DFT-LDA predicts that C5HfSi4 (space group #160) (remark: doubtful: it includes the strain energy of another functional's geometry) has an E_form of -0.13 eV per atom.

r²SCAN predicts that lithium manganese(III) oxide (space group #2) (-4.5% biaxial (001) strain at constant perpendicular cell length) has a magnetization M of 0.00 μB/atom.

GGA-PBEsol predicts that Ti3SiO8 (space group C2/m) (+2% biaxial strain in the (001) plane) has an energy difference ΔE with respect to the unstrained lattice of 8.384 meV per atom and an average in-plane stress (σxx + σyy)/2 (tensile > 0) of 7.170 GPa.

DFT-LDA predicts that FeIrReTi (space group #99) (remark: doubtful) has a magnetization M of 0.24 μB/atom.

PBE+D3(BJ) predicts that As2I2MoTa (space group #8) (-1% strain applied along the [010] axis) has a distance from Mo to its farthest first-shell neighbor of 2.777 angstrom and a ⟨ε⊥⟩ of 0.174 %.

GGA-PBEsol gives BiCsMg (space group #129) (remark: doubtful) a static dielectric constant ε0 of 14.6.

r²SCAN gives AgS3Ta (space group #161) a calculated smallest valence-to-conduction band gap at the same k-point of 1.185 eV.

DFT-LDA predicts that Pb3SSeTe (space group P3m1) has a volume of 28.1 Å3/atom.

In experiments on unstrained AlSb (F-43m), the volume is 28.86 Å³/atom (diffraction). SevenNet-l3i5 (machine-learned potential) predicts that wurtzite AlSb (space group P63mc) (-0.5% biaxial strain in the (0001) plane) has a volume of 30.1 Å3/atom.

PBE+D3(BJ) gives chalcopyrite zinc tin phosphide (space group #122) (+1.5% strain applied along the [001] axis) a volume of 23.0 Å3/atom.

GGA-PBE predicts that ordered Sn0.5Ge0.25Si0.25O2 (space group #47) (+1.6% strain applied along the [100] axis) has an a-axis length of 3.081 angstrom, a b of 6.506 angstrom, a unit-cell edge length c of 6.515 angstrom, a theoretical density of 5.928 g/cm³, a ⟨dNN⟩ of 1.936 angstrom and a min. Si–1NN distance of 1.913 angstrom.

GGA-PBEsol gives Ga2In3Pt3 (space group #25) a volume of 19.4 Å3/atom.

r²SCAN predicts that Cs3Sr (space group Pm-3m) has a bulk elastic modulus of 3 GPa.

HSE03 gives BaH2Te2Ti (space group #25) a calculated band-gap energy of 0.53 eV.

MACE-MPA-0 (machine-learned potential) predicts that AgAl2Co (space group #123) (-1% strain applied along the [001] axis) has a lowest optical-branch frequency at the BZ center (negative for an imaginary mode) of 86.18 1/cm.

GGA-PBE predicts that GeSi2O6 (space group C2) (+1.2% biaxial strain in the (010) plane) has a calculated band-gap energy of 4.36 eV.

BLYP predicts that O6Pb2SnTi (space group #225) (-1% strain applied along the [110] axis) has a volume of 13.8 Å3/atom.

GGA-PBE predicts that C4Si3Ti (space group #156) (ε_biax = -0.8% in the (0001) plane) has an energy difference ΔE with respect to the unstrained lattice of 2.280 meV per atom and an average in-plane stress (σxx + σyy)/2 (tensile > 0) of -3.960 GPa.

When CuAlO2 (R-3m) is measured, the volume is 10.04 Å³/atom (diffraction). GGA-PBE predicts that copper(I) aluminate (space group #156) has a volume of 11.4 Å3/atom.

WC predicts that a sheet of CdF2 (+1% biaxial strain in its plane) (remark: doubtful) has a hole effective mass (harmonic mean over directions) of 1.991 m₀.

GGA-PBEsol gives HfNZr (space group #6) an E_form of -1.41 eV per atom.

GGA-PBE gives C3NbTaV (space group #12) (ordered C2/m structure with 67% unlike-atom pairs) a density of states within about 0.4 eV of the Fermi energy of 0.400 states/eV per atom.

r2SCAN+D3(BJ) predicts that anti-CdCl2-type cesium monoxide (remark: without LO-TO splitting) has a maximum zone-center phonon frequency (no LO-TO splitting) of 282 1/cm.

GGA-PBE predicts that rhombohedral Sb (space group R-3m) (+1% uniaxial strain along [11-20]) has an energy difference ΔE with respect to the unstrained lattice of 0.619 meV per atom and a uniaxial stress (+ tensile, − compressive) of 0.607 GPa.